DFT results

La2MnAlO6 in P4/mmm was studied in PBE, where its maximum spin magnetic moment on a single atom equals 2.845 Bohr magnetons. Within PBE+U, ramsdellite manganese dioxide in Pnma is found to have a maximum spin magnetic moment on a single atom of 2.877 Bohr magnetons. Experiment gives MnO2 (rutile, P42/mnm) an ordered moment of 2.34 μB (for Mn, neutron scattering). Within r²SCANh, Li2CoCl4 in Cmmm (+1% uniaxial strain along [010]) is found to have a maximum spin magnetic moment on a single atom of 2.644 Bohr magnetons. Measurements on unstrained Li2CoCl4 (Cmmm) find an ordered moment of 2.1 μB (for Co, 1.5 K, zero-field neutron powder diffraction). manganochromite (manganese chromite) was studied in LDA, where its maximum spin magnetic moment on a single atom equals 4.238 Bohr magnetons.